Relaxed structures from a DFT study of La on Bi's site in SrBi2Ta2O9 (Cmc21)

They can include metastable forms and reference structures, such as a clean host or a free molecule. Learned potentials proposed many of the starting structures, and made any amorphous part.

A periodic cell (Bi35LaO162Sr18Ta36, charge +1, atomic moments summing to 0.9 μB), relaxed in r2SCAN:
252
Lattice="12.5713 8.3291 0 12.5713 -8.3291 0 0 0 -16.6749" pbc="T T T"
La 4.786 1.42 -16.423
Bi 7.499 -1.226 -16.299
Bi 17.569 -1.209 -16.313
Bi 20.094 1.538 -16.324
Bi 7.468 4.285 -16.304
Bi 17.605 4.31 -16.311
O 2.309 0.18 -15.586
O 10.444 -2.706 -15.521
O 14.694 -2.687 -15.538
O 23.018 0.073 -15.518
O 10.451 2.853 -15.521
O 14.677 2.871 -15.535
O 10.871 -5.507 -15.405
O 14.241 -5.485 -15.4
O 10.852 0.055 -15.405
O 14.256 0.063 -15.403
O 10.876 5.602 -15.403
O 14.309 5.646 -15.376
O 6.304 -2.729 -15.112
O 18.768 -2.724 -15.095
O 6.212 0.024 -15.076
O 18.866 0.064 -15.114
O 18.827 2.842 -15.123
O 6.288 2.865 -15.055
O 12.601 -7.222 -14.124
O 12.557 -1.624 -14.107
O 8.611 -1.019 -14.109
O 16.507 -0.996 -14.111
O 21.185 1.754 -14.108
O 3.916 1.909 -14.058
O 12.577 3.934 -14.091
O 16.529 4.516 -14.111
O 8.617 4.56 -14.113
Ta 14.621 -6.916 -13.999
Sr 12.546 -4.136 -14.005
Ta 10.468 -1.376 -14.018
Ta 14.66 -1.364 -14.021
Sr 12.557 1.405 -13.994
Ta 23.024 1.399 -14.02
Ta 10.454 4.175 -14.017
Ta 14.677 4.171 -14.006
Sr 12.552 6.921 -13.977
Bi 7.527 1.146 -13.552
Bi 17.673 -4.45 -13.493
Bi 7.529 -4.358 -13.536
Bi 5.028 -1.599 -13.53
Bi 20.087 -1.59 -13.543
Bi 17.593 1.19 -13.521
O 14.64 -2.849 -12.76
O 2.128 -0.089 -12.773
O 10.464 -2.86 -12.744
O 23.039 -0.076 -12.742
O 10.455 2.696 -12.744
O 14.685 2.689 -12.745
O 10.895 -5.614 -12.632
O 14.212 -5.608 -12.62
O 10.869 -0.058 -12.627
O 14.255 -0.053 -12.625
O 10.868 5.494 -12.622
O 14.276 5.49 -12.615
O 6.307 -2.891 -12.331
O 18.829 -2.921 -12.343
O 6.257 -0.122 -12.311
O 18.861 -0.125 -12.329
O 6.331 2.622 -12.29
O 18.84 2.662 -12.333
O 16.507 -4.528 -11.486
O 21.184 -1.779 -11.354
O 8.622 -4.565 -11.343
Ta 14.63 -4.159 -11.252
O 12.579 -3.914 -11.292
O 3.948 -1.777 -11.32
O 8.621 0.976 -11.346
O 16.512 0.987 -11.334
O 12.566 1.627 -11.302
O 12.572 7.18 -11.309
Sr 12.559 -6.964 -11.191
Ta 10.458 -4.183 -11.238
Sr 12.56 -1.386 -11.212
Ta 10.46 1.373 -11.238
Ta 14.663 1.373 -11.233
Sr 12.564 4.151 -11.213
Ta 10.459 6.924 -11.237
Ta 14.673 6.923 -11.233
Bi 7.549 -1.24 -10.747
Bi 17.579 -1.214 -10.732
Bi 5.048 1.499 -10.722
Bi 20.104 1.547 -10.748
Bi 7.551 4.316 -10.702
Bi 17.602 4.329 -10.745
O 10.445 -2.706 -9.967
O 14.713 -2.698 -9.975
O 2.118 0.086 -9.978
O 23.023 0.073 -9.963
O 10.439 2.85 -9.964
O 14.685 2.855 -9.966
O 14.319 -5.489 -9.852
O 10.875 -5.502 -9.849
O 10.869 0.05 -9.844
O 14.264 0.05 -9.843
O 10.865 5.604 -9.846
O 14.266 5.609 -9.84
O 6.301 -2.696 -9.55
O 18.838 -2.689 -9.554
O 18.842 2.86 -9.552
O 6.284 0.076 -9.545
O 18.86 0.088 -9.547
O 6.291 2.859 -9.542
O 16.516 -1.002 -8.556
O 21.192 1.768 -8.558
O 8.618 4.542 -8.56
O 16.518 4.547 -8.551
O 12.579 -7.175 -8.542
Ta 10.467 -6.929 -8.456
O 12.574 -1.642 -8.538
Ta 10.471 -1.378 -8.456
Ta 14.665 -1.372 -8.454
O 8.62 -1.01 -8.548
Ta 2.108 1.396 -8.453
O 3.962 1.751 -8.537
O 12.565 3.918 -8.533
Ta 10.476 4.175 -8.454
Ta 14.668 4.177 -8.454
Sr 12.571 -4.161 -8.429
Sr 12.567 1.396 -8.434
Sr 12.566 6.952 -8.434
Bi 7.543 -4.346 -7.971
Bi 17.594 -4.348 -7.952
Bi 5.025 -1.58 -7.963
Bi 20.104 -1.564 -7.963
Bi 7.552 1.202 -7.952
Bi 17.597 1.213 -7.963
O 10.463 -2.859 -7.185
O 14.685 -2.863 -7.195
O 2.113 -0.088 -7.193
O 23.035 -0.079 -7.185
O 10.452 2.696 -7.184
O 14.681 2.694 -7.187
O 10.874 -5.609 -7.069
O 14.275 -5.61 -7.067
O 10.874 -0.057 -7.066
O 14.264 -0.059 -7.063
O 10.872 5.497 -7.065
O 14.264 5.494 -7.062
O 6.302 -2.876 -6.774
O 18.842 -2.88 -6.77
O 6.261 -0.088 -6.76
O 18.866 -0.096 -6.769
O 6.296 2.669 -6.763
O 18.843 2.681 -6.769
O 8.621 -4.556 -5.779
O 16.524 -4.544 -5.782
O 3.948 -1.782 -5.782
O 21.193 -1.778 -5.78
O 8.623 1.002 -5.78
O 16.515 0.999 -5.773
Sr 12.571 -6.947 -5.655
Ta 10.466 -4.181 -5.677
Ta 14.675 -4.172 -5.68
O 12.576 -3.934 -5.741
Sr 12.564 -1.403 -5.652
Ta 10.474 1.377 -5.673
Ta 14.667 1.377 -5.675
O 12.567 1.633 -5.749
Ta 10.47 6.928 -5.675
Ta 14.672 6.928 -5.674
O 12.574 7.186 -5.743
Sr 12.571 4.156 -5.649
Bi 7.551 -1.217 -5.181
Bi 17.595 -1.214 -5.181
Bi 5.048 1.547 -5.207
Bi 20.113 1.553 -5.184
Bi 7.541 4.344 -5.178
Bi 17.61 4.322 -5.202
O 10.452 -2.702 -4.407
O 14.685 -2.69 -4.415
O 2.136 0.087 -4.411
O 23.017 0.074 -4.405
O 10.46 2.857 -4.399
O 14.685 2.859 -4.408
O 10.866 -5.506 -4.288
O 14.298 -5.5 -4.282
O 10.868 0.051 -4.287
O 14.258 0.057 -4.285
O 10.875 5.606 -4.285
O 14.271 5.612 -4.279
O 6.311 -2.702 -4.003
O 18.842 -2.686 -3.986
O 6.27 0.085 -3.997
O 18.866 0.089 -3.987
O 6.288 2.862 -3.997
O 18.842 2.859 -3.992
O 12.566 -7.189 -2.982
O 12.564 -1.631 -2.967
O 8.612 -1.008 -3.001
O 16.513 -0.998 -2.997
O 21.188 1.764 -2.989
O 12.578 3.932 -2.958
O 16.525 4.544 -2.998
O 8.626 4.561 -2.987
Ta 10.467 -6.932 -2.898
Ta 14.667 -6.922 -2.898
Sr 12.561 -4.151 -2.888
Ta 10.46 -1.375 -2.897
Ta 14.663 -1.371 -2.9
Sr 12.561 1.402 -2.873
O 3.955 1.757 -2.855
Ta 10.472 4.185 -2.892
Ta 14.674 4.178 -2.898
Sr 12.576 6.952 -2.87
Bi 7.539 -4.346 -2.413
Bi 17.588 -4.341 -2.423
Bi 5.026 -1.593 -2.445
Bi 20.097 -1.567 -2.393
Bi 7.514 1.234 -2.392
Bi 17.588 1.214 -2.417
O 10.442 -2.857 -1.626
O 14.682 -2.859 -1.637
O 2.105 -0.073 -1.629
O 23.045 -0.08 -1.618
O 10.449 2.705 -1.625
O 14.685 2.697 -1.632
O 10.869 -5.605 -1.511
O 14.226 -5.611 -1.507
O 10.856 -0.05 -1.509
O 14.264 -0.052 -1.507
O 10.893 5.511 -1.501
O 14.301 5.506 -1.49
O 6.297 -2.87 -1.22
O 18.813 -2.856 -1.194
O 6.222 -0.079 -1.219
O 18.857 -0.084 -1.209
O 6.286 2.714 -1.221
O 18.831 2.685 -1.212
O 8.611 -4.562 -0.216
O 16.473 -4.629 -0.245
O 12.562 -3.911 -0.191
O 21.189 -1.775 -0.207
O 3.978 -1.684 -0.226
O 8.6 1.016 -0.213
O 16.511 1.004 -0.212
O 12.562 1.633 -0.193
Sr 12.554 -6.948 -0.107
Ta 10.453 -4.179 -0.122
Ta 14.639 -4.168 -0.125
Ta 2.109 -1.394 -0.112
Sr 12.555 -1.385 -0.104
Ta 10.453 1.379 -0.12
Ta 14.662 1.381 -0.12
Sr 12.579 4.158 -0.087
Ta 10.457 6.922 -0.111
O 12.607 7.206 -0.138

A periodic cell (Bi35LaO162Sr18Ta36, charge +3, atomic moments summing to 0.8 μB), relaxed in r2SCAN with forces of up to 0.15 eV/Å left:
252
Lattice="12.5713 8.3291 0 12.5713 -8.3291 0 0 0 -16.6749" pbc="T T T"
La 4.475 1.047 -16.525
O 6.24 2.829 -16.435
Bi 7.843 4.682 -16.361
Bi 7.492 -1.226 -16.271
Bi 17.596 -1.223 -16.271
Bi 20.119 1.515 -16.304
Bi 17.634 4.258 -16.303
O 2.197 0.15 -15.593
O 10.41 -2.704 -15.515
O 14.704 -2.694 -15.544
O 23.059 0.09 -15.516
O 10.437 2.846 -15.528
O 14.684 2.859 -15.528
O 10.861 -5.501 -15.392
O 14.228 -5.488 -15.396
O 10.86 0.045 -15.398
O 14.27 0.053 -15.397
O 10.852 5.604 -15.424
O 14.306 5.622 -15.381
O 18.921 -2.693 -15.159
O 6.297 -2.752 -15.086
O 6.178 0.038 -15.119
O 18.862 0.083 -15.091
O 18.837 2.836 -15.12
O 3.928 1.78 -14.229
O 12.587 -7.206 -14.089
O 12.563 -1.641 -14.1
O 8.609 -0.994 -14.063
O 16.53 -1.036 -14.128
O 21.187 1.742 -14.115
O 12.557 3.933 -14.111
O 16.528 4.495 -14.065
O 8.631 4.573 -14.146
Ta 10.463 -6.927 -14.001
Ta 14.653 -6.924 -13.991
Sr 12.555 -4.154 -13.998
Ta 10.478 -1.386 -14.014
Ta 14.671 -1.387 -14.02
Sr 12.572 1.388 -13.994
Ta 10.491 4.162 -14.007
Ta 14.682 4.155 -13.997
Sr 12.559 6.933 -13.961
Bi 7.528 -4.348 -13.533
Bi 5.017 -1.613 -13.512
Bi 20.092 -1.558 -13.477
Bi 7.562 1.082 -13.479
Bi 17.588 1.21 -13.508
Bi 17.479 -4.313 -13.337
O 14.686 -2.873 -12.771
O 2.138 -0.11 -12.768
O 10.467 -2.864 -12.734
O 23.024 -0.083 -12.737
O 10.458 2.694 -12.749
O 14.649 2.677 -12.745
O 10.884 -5.607 -12.615
O 14.282 -5.619 -12.609
O 10.883 -0.062 -12.628
O 14.276 -0.07 -12.618
O 10.863 5.495 -12.622
O 14.263 5.48 -12.617
O 6.266 2.649 -12.426
O 6.309 -2.894 -12.31
O 18.783 -2.847 -12.298
O 6.263 -0.149 -12.298
O 18.853 -0.087 -12.3
O 18.837 2.671 -12.336
O 16.519 -4.488 -11.402
O 8.613 0.983 -11.435
O 8.607 -4.547 -11.318
O 12.604 -3.916 -11.307
O 3.946 -1.799 -11.316
O 21.182 -1.785 -11.315
O 16.515 1.02 -11.315
O 12.544 1.612 -11.3
O 12.567 7.173 -11.31
Sr 12.564 -6.969 -11.197
Ta 10.438 -4.189 -11.23
Ta 14.604 -4.16 -11.213
Sr 12.552 -1.388 -11.207
Ta 10.475 1.366 -11.238
Ta 14.668 1.363 -11.227
Sr 12.567 4.146 -11.202
Ta 10.468 6.919 -11.228
Ta 14.67 6.915 -11.232
Bi 20.097 1.53 -10.754
Bi 7.535 -1.281 -10.722
Bi 17.584 -1.226 -10.719
Bi 5.046 1.503 -10.703
Bi 7.555 4.341 -10.696
Bi 17.588 4.31 -10.748
O 10.455 -2.713 -9.96
O 14.706 -2.681 -9.971
O 2.11 0.081 -9.98
O 23.028 0.071 -9.958
O 10.421 2.842 -9.97
O 14.664 2.852 -9.966
O 10.883 -5.503 -9.849
O 14.303 -5.492 -9.837
O 10.827 0.043 -9.845
O 14.258 0.051 -9.837
O 10.87 5.596 -9.846
O 14.265 5.601 -9.836
O 6.304 2.85 -9.55
O 18.832 2.84 -9.55
O 6.288 -2.717 -9.545
O 18.831 -2.689 -9.529
O 6.276 0.066 -9.549
O 18.873 0.078 -9.534
O 3.961 1.731 -8.563
O 21.193 1.776 -8.558
O 8.607 4.54 -8.587
O 12.578 -7.182 -8.527
Ta 10.467 -6.935 -8.453
O 12.563 -1.636 -8.533
O 8.605 -1.032 -8.515
O 16.512 -0.996 -8.526
O 12.549 3.912 -8.526
Ta 10.469 4.167 -8.453
Ta 14.665 4.171 -8.454
O 16.517 4.528 -8.54
Sr 12.557 -4.166 -8.414
Ta 10.461 -1.386 -8.447
Ta 14.664 -1.375 -8.449
Ta 2.104 1.383 -8.448
Sr 12.554 1.39 -8.433
Sr 12.563 6.943 -8.427
Bi 7.551 -4.367 -7.992
Bi 4.996 -1.591 -7.97
Bi 20.104 -1.573 -7.964
Bi 17.596 1.222 -7.993
Bi 17.6 -4.366 -7.93
Bi 7.542 1.193 -7.94
O 10.458 -2.865 -7.176
O 14.674 -2.865 -7.192
O 2.118 -0.093 -7.185
O 23.017 -0.083 -7.179
O 10.438 2.692 -7.183
O 14.679 2.686 -7.183
O 10.868 -5.612 -7.064
O 14.286 -5.613 -7.065
O 10.869 -0.06 -7.066
O 14.253 -0.062 -7.056
O 10.846 5.495 -7.068
O 14.257 5.487 -7.063
O 6.307 -2.87 -6.773
O 18.835 -2.874 -6.762
O 6.258 -0.127 -6.778
O 18.864 -0.087 -6.778
O 18.837 2.687 -6.775
O 6.289 2.65 -6.725
O 8.61 -4.571 -5.782
O 3.946 -1.802 -5.79
O 8.615 0.985 -5.777
O 16.512 0.987 -5.766
Sr 12.567 -6.957 -5.66
O 16.524 -4.537 -5.748
Ta 10.454 -4.187 -5.676
Ta 14.664 -4.177 -5.68
O 12.565 -3.937 -5.731
O 21.18 -1.806 -5.722
Sr 12.561 -1.41 -5.66
Ta 10.466 1.366 -5.672
Ta 14.656 1.363 -5.685
O 12.566 1.626 -5.747
Sr 12.561 4.152 -5.66
Ta 10.461 6.92 -5.67
Ta 14.673 6.916 -5.674
O 12.568 7.178 -5.739
Bi 7.521 -1.276 -5.306
Bi 17.565 -1.174 -5.263
Bi 20.12 1.56 -5.192
Bi 7.542 4.342 -5.17
Bi 17.612 4.277 -5.229
Bi 5.027 1.581 -5.11
O 10.41 -2.704 -4.401
O 14.673 -2.697 -4.409
O 2.137 0.065 -4.396
O 23.006 0.066 -4.402
O 10.463 2.847 -4.397
O 14.676 2.845 -4.403
O 10.856 -5.507 -4.286
O 14.29 -5.505 -4.287
O 10.869 0.046 -4.288
O 14.26 0.044 -4.28
O 10.893 5.596 -4.288
O 14.276 5.598 -4.279
O 6.318 -2.726 -4.032
O 18.793 -2.675 -4.001
O 6.303 0.048 -4.037
O 18.86 0.061 -4
O 18.832 2.833 -3.988
O 6.239 2.927 -3.893
O 12.56 -7.197 -3
O 12.537 -1.652 -2.97
O 16.529 -1.052 -2.983
O 21.176 1.738 -2.989
O 16.529 4.517 -3.011
O 8.63 4.581 -3.034
Ta 10.469 -6.926 -2.905
Ta 14.654 -6.923 -2.904
Sr 12.561 -4.173 -2.879
Ta 10.522 -1.397 -2.891
Ta 14.684 -1.375 -2.898
O 8.632 -0.941 -2.932
Sr 12.567 1.403 -2.877
O 3.944 1.773 -2.863
O 12.584 3.939 -2.936
Ta 14.672 4.148 -2.918
Ta 10.461 4.179 -2.9
Sr 12.574 6.944 -2.906
Bi 17.55 -4.134 -2.528
Bi 5.031 -1.676 -2.512
Bi 20.075 -1.474 -2.53
Bi 7.653 0.953 -2.455
Bi 7.548 -4.384 -2.393
Bi 17.578 1.202 -2.397
O 10.416 -2.861 -1.625
O 14.672 -2.866 -1.645
O 23.06 -0.072 -1.625
O 2.119 -0.036 -1.594
O 10.447 2.7 -1.625
O 14.692 2.694 -1.621
O 10.859 -5.61 -1.51
O 14.193 -5.617 -1.513
O 10.905 -0.055 -1.513
O 14.26 -0.06 -1.511
O 10.855 5.506 -1.497
O 14.324 5.509 -1.498
O 18.913 -2.905 -1.292
O 6.248 -0.164 -1.27
O 6.263 -2.921 -1.225
O 18.862 -0.108 -1.227
O 18.817 2.662 -1.189
O 6.123 2.585 -1.081
O 16.436 -4.693 -0.312
O 8.638 0.919 -0.27
O 8.606 -4.586 -0.223
O 12.536 -3.911 -0.19
O 21.193 -1.655 -0.185
O 3.982 -1.531 -0.19
O 16.518 0.984 -0.215
O 12.569 1.624 -0.182
O 12.583 7.19 -0.17
Sr 12.557 -6.935 -0.089
Ta 10.454 -4.186 -0.113
Ta 14.644 -4.191 -0.125
Sr 12.572 -1.401 -0.087
Ta 10.473 1.364 -0.121
Ta 14.667 1.367 -0.116
Sr 12.569 4.132 -0.103
Ta 14.659 6.886 -0.124
Ta 10.535 6.964 -0.121

A periodic cell (Bi15LaO72Sr8Ta16, charge +2), relaxed in r2SCAN with forces of up to 0.20 eV/Å left:
112
Lattice="0 0 -11.1166 0 11.1055 -5.5583 12.5713 -2.7764 0" pbc="T T T"
O 10.425 8.411 -15.512
O 1.757 8.436 -15.369
O 6.294 8.538 -15.116
O 8.612 4.56 -14.088
O 0.03 6.737 -14.092
Ta 10.465 4.202 -13.997
Sr 12.556 6.948 -13.976
Ta 2.108 6.974 -13.977
O 3.964 7.4 -14.04
Bi 7.528 6.855 -13.591
Bi 4.991 3.965 -13.509
Bi 4.976 9.523 -13.446
O 2.129 5.454 -12.774
O 10.46 2.716 -12.735
O 10.41 8.244 -12.736
O 1.63 2.709 -12.599
O 10.892 5.507 -12.613
O 1.694 8.276 -12.583
O 6.292 5.505 -12.375
O 6.272 2.733 -12.328
O 6.3 8.242 -12.323
O 8.653 0.949 -11.416
O 3.895 3.692 -11.374
O 12.567 1.666 -11.305
O 8.627 6.449 -11.327
O 12.553 7.202 -11.269
O 3.959 9.34 -11.323
Sr 12.551 -1.401 -11.188
Ta 10.478 1.384 -11.231
Ta 2.056 4.165 -11.226
Sr 12.564 4.178 -11.184
Ta 10.502 6.949 -11.219
Ta 2.108 9.726 -11.218
La 4.533 1.285 -11.091
Bi 7.571 -1.205 -10.858
Bi 7.622 4.506 -10.924
Bi 5.037 7.066 -10.755
O 2.188 0.188 -10.046
O 2.136 5.67 -9.997
O 10.404 8.411 -9.964
O 10.454 2.85 -9.945
O 10.867 0.058 -9.841
O 6.453 1.588 -9.754
O 1.662 2.865 -9.822
O 10.857 5.604 -9.831
O 1.713 8.42 -9.819
O 6.209 0.121 -9.618
O 6.263 5.525 -9.601
O 6.335 8.351 -9.55
O 8.612 -0.966 -8.558
O 3.904 1.828 -8.569
O 3.973 7.3 -8.562
O 12.551 -1.642 -8.522
O 8.603 4.522 -8.533
O 0.018 6.719 -8.503
Ta 2.108 6.962 -8.457
Ta 10.462 -1.365 -8.447
Ta 2.082 1.429 -8.425
Sr 12.548 1.417 -8.42
Ta 10.45 4.186 -8.443
Sr 12.567 6.946 -8.405
Bi 7.518 6.706 -7.966
Bi 5.035 9.511 -8.028
Bi 7.715 1.189 -7.804
Bi 4.909 3.985 -7.814
O 2.108 -0.111 -7.221
O 10.457 2.69 -7.171
O 2.146 5.445 -7.232
O 10.486 8.26 -7.175
O 10.862 5.506 -7.052
O 10.853 -0.04 -7.048
O 1.682 2.722 -7.032
O 1.759 8.267 -7.03
O 6.321 2.691 -6.816
O 6.315 8.263 -6.769
O 6.297 -0.044 -6.728
O 6.191 5.487 -6.744
O 3.96 3.822 -5.865
O 8.599 6.576 -5.788
O 3.974 9.56 -5.801
O 8.632 1.039 -5.679
Ta 2.077 4.201 -5.663
O 0.04 4.431 -5.723
Ta 10.447 6.938 -5.668
Ta 2.081 9.715 -5.668
O 0.005 9.952 -5.7
Sr 0.003 1.397 -5.639
Ta 10.495 1.398 -5.639
Sr 12.568 4.202 -5.63
Bi 5.117 1.484 -5.264
Bi 7.522 4.377 -5.161
Bi 5.041 7.192 -5.176
Bi 7.588 -1.248 -5.109
O 2.168 0.128 -4.431
O 10.5 2.868 -4.385
O 2.167 5.694 -4.433
O 10.9 0.061 -4.282
O 1.797 2.873 -4.255
O 10.846 5.615 -4.279
O 6.269 0.065 -3.991
O 6.256 2.877 -4.03
O 6.277 5.742 -4.014
O 12.569 -1.638 -3.022
O 8.632 -1.001 -2.997
Ta 10.488 -1.359 -2.879
Ta 2.083 1.415 -2.886
Sr 0 4.204 -2.854
O 3.949 1.73 -2.67
Bi 7.526 1.284 -2.371
O 2.048 -0.078 -1.643
O 10.913 -0.047 -1.509
O 6.252 -0.09 -1.254

A periodic cell (Bi15LaO72Sr8Ta16, charge +2), relaxed in r2SCAN with forces of up to 0.21 eV/Å left:
112
Lattice="0 0 -11.1166 0 11.1055 -5.5583 12.5713 -2.7764 0" pbc="T T T"
O 10.453 8.426 -15.538
O 1.721 8.438 -15.366
O 6.409 8.379 -15.103
O 0.008 6.735 -14.101
O 3.965 7.358 -14.068
Ta 10.474 4.193 -13.98
O 8.616 4.522 -14.043
Sr 12.55 6.947 -13.959
Ta 2.092 6.979 -14
Bi 5.038 4.067 -13.57
Bi 7.58 6.733 -13.452
Bi 4.964 9.46 -13.402
O 2.095 5.465 -12.777
O 10.518 2.705 -12.743
O 10.464 8.254 -12.746
O 1.723 2.702 -12.585
O 10.871 5.521 -12.601
O 1.689 8.257 -12.594
O 6.282 2.749 -12.345
O 6.258 5.471 -12.272
O 6.287 8.195 -12.293
O 8.645 1.016 -11.451
O 3.932 3.847 -11.36
O 3.948 9.339 -11.409
O 0.019 4.417 -11.279
O 8.61 6.602 -11.298
O 0.026 9.971 -11.272
Sr 0.005 1.4 -11.192
Ta 10.462 1.378 -11.23
Ta 2.061 4.208 -11.225
Sr 12.555 4.177 -11.187
Ta 10.442 6.944 -11.209
Ta 2.07 9.72 -11.216
La 4.615 1.607 -10.877
Bi 7.85 -1.697 -10.766
O 6.278 -0.149 -10.85
Bi 5.049 7.006 -10.768
Bi 7.458 4.175 -10.721
O 2.256 0.179 -10.055
O 10.427 2.867 -9.966
O 2.125 5.682 -9.973
O 10.466 8.429 -9.957
O 10.866 0.07 -9.838
O 1.767 2.851 -9.832
O 10.857 5.619 -9.824
O 1.743 8.414 -9.812
O 6.257 2.794 -9.506
O 6.236 5.567 -9.525
O 6.289 8.345 -9.545
O 8.599 -1.059 -8.694
O -0.001 1.151 -8.56
O 3.952 1.73 -8.499
Ta 10.454 4.178 -8.455
O 8.603 4.523 -8.489
O 0.001 6.707 -8.523
O 3.95 7.321 -8.462
Ta 10.477 -1.366 -8.447
Ta 2.095 1.407 -8.413
Sr 0.001 4.178 -8.419
Ta 2.077 6.958 -8.421
Sr 12.56 6.957 -8.419
Bi 5.076 3.965 -7.971
Bi 7.551 6.707 -8.005
Bi 4.929 9.365 -7.982
Bi 7.62 1.29 -7.75
O 2.085 -0.13 -7.245
O 10.45 2.686 -7.198
O 2.104 5.445 -7.198
O 10.49 8.257 -7.185
O 10.827 -0.057 -7.063
O 1.698 2.715 -7.034
O 10.859 5.5 -7.045
O 1.666 8.274 -7.044
O 6.283 -0.094 -6.811
O 6.34 8.245 -6.768
O 6.356 2.718 -6.691
O 6.283 5.472 -6.742
O 8.612 1.074 -5.793
O 3.93 9.277 -5.828
O 12.544 1.636 -5.741
O 3.962 3.769 -5.703
Ta 2.133 4.168 -5.654
O 8.608 6.701 -5.749
Ta 10.493 6.924 -5.673
Ta 2.097 9.716 -5.669
O 0.02 9.985 -5.711
Sr 12.555 -1.381 -5.626
Ta 10.52 1.411 -5.649
Sr 0.003 6.95 -5.625
Bi 7.545 4.343 -5.164
Bi 5.066 7.106 -5.17
Bi 7.512 -1.235 -5.072
Bi 5.01 1.568 -5.099
O 2.178 0.13 -4.452
O 10.45 2.875 -4.395
O 2.121 5.673 -4.425
O 10.846 0.067 -4.277
O 1.689 2.861 -4.268
O 10.843 5.616 -4.274
O 6.318 2.886 -3.973
O 6.25 0.083 -3.899
O 6.282 5.631 -3.949
O 8.615 -1.013 -2.952
O 0.022 1.15 -2.983
Ta 10.473 -1.361 -2.877
Ta 2.084 1.418 -2.895
O 3.955 1.814 -2.942
Sr 0.007 4.196 -2.852
Bi 7.567 1.328 -2.366
O 2.152 -0.096 -1.666
O 10.912 -0.051 -1.5
O 6.089 0.004 -1.19

A periodic cell (Bi15LaO72Sr8Ta16, charge +4), relaxed in r2SCAN with forces of up to 0.19 eV/Å left:
112
Lattice="0 0 -11.1166 0 11.1055 -5.5583 12.5713 -2.7764 0" pbc="T T T"
O 10.464 8.383 -15.492
O 1.72 8.444 -15.395
O 6.166 8.861 -15.192
O 0.068 6.717 -14.122
O 3.979 7.638 -14.073
Ta 10.46 4.173 -13.998
O 8.617 4.524 -14.004
Sr 12.506 6.939 -14.004
Ta 2.043 7.005 -14.007
Bi 5.02 4.072 -13.589
Bi 7.678 6.645 -13.431
Bi 5.095 9.414 -13.352
O 2.17 5.476 -12.808
O 10.55 2.714 -12.702
O 10.477 8.282 -12.732
O 1.723 2.692 -12.598
O 10.904 5.519 -12.637
O 1.663 8.245 -12.59
O 6.267 2.711 -12.392
O 6.294 5.424 -12.29
O 6.369 8.143 -12.289
O 3.97 9.416 -11.559
O 3.965 3.791 -11.465
Sr 12.562 -1.385 -11.254
O 8.633 0.956 -11.324
O 8.63 6.55 -11.333
O 0.041 9.986 -11.264
Ta 10.467 1.362 -11.221
Ta 2.104 4.211 -11.25
Sr 12.561 4.152 -11.187
O 0.074 4.379 -11.245
Ta 10.455 6.941 -11.231
Ta 2.032 9.742 -11.249
Bi 7.665 -1.378 -11.105
La 4.612 1.511 -11.07
Bi 7.424 4.081 -10.757
Bi 5.05 6.967 -10.709
O 2.243 0.206 -10.118
O 2.221 5.689 -10.008
O 10.902 0.021 -9.859
O 10.471 2.822 -9.932
O 10.876 5.601 -9.856
O 10.437 8.392 -9.935
O 1.943 2.85 -9.817
O 1.826 8.434 -9.843
O 6.171 2.746 -9.575
O 6.301 8.35 -9.56
O 6.219 5.51 -9.532
O 4.798 0.217 -8.927
O 8.56 -0.983 -8.64
O 0.053 1.159 -8.592
O 0.063 6.721 -8.58
Ta 10.357 -1.349 -8.48
Ta 1.943 1.353 -8.458
Ta 10.475 4.193 -8.466
O 8.622 4.504 -8.481
O 3.997 7.352 -8.483
O 4.085 1.33 -8.374
Sr 0.027 4.189 -8.438
Ta 2.112 6.958 -8.442
Sr 0.004 9.732 -8.439
Bi 5.094 3.973 -7.998
Bi 7.599 6.658 -8.006
Bi 4.974 9.447 -8.002
Bi 7.57 1.233 -7.818
O 2.028 -0.185 -7.318
O 10.57 2.735 -7.165
O 2.133 5.438 -7.221
O 10.532 8.283 -7.15
O 10.88 -0.047 -7.105
O 1.841 2.674 -7.067
O 10.903 5.524 -7.082
O 1.69 8.262 -7.061
O 6.32 -0.213 -6.759
O 6.262 5.432 -6.809
O 6.37 8.251 -6.758
O 6.337 2.671 -6.722
O 8.635 1.091 -5.9
O 3.934 9.344 -5.89
O 8.624 6.624 -5.85
Ta 10.522 1.396 -5.692
O 4.006 3.769 -5.69
Ta 2.184 4.187 -5.657
O 0.032 4.355 -5.721
Sr 0 6.925 -5.673
Ta 10.483 6.925 -5.681
Ta 2.071 9.721 -5.695
O 0.024 9.973 -5.715
Sr 12.554 -1.344 -5.633
Bi 7.496 4.385 -5.203
Bi 7.559 -1.28 -5.056
Bi 5.001 1.598 -5.115
Bi 4.997 7.253 -5.141
O 2.201 0.15 -4.497
O 10.482 2.824 -4.365
O 2.239 5.712 -4.444
O 10.783 0.033 -4.306
O 1.749 2.872 -4.27
O 10.837 5.57 -4.299
O 6.312 2.909 -3.985
O 6.308 5.785 -4
O 6.302 0.098 -3.944
O 0.019 1.171 -3.013
Ta 10.472 -1.371 -2.884
Ta 2.092 1.424 -2.917
O 3.984 1.783 -2.865
Sr 0 4.167 -2.886
O 8.592 -1.084 -2.833
Bi 7.514 1.255 -2.387
O 2.122 -0.104 -1.707
O 10.903 -0.026 -1.522
O 6.257 -0.082 -1.064
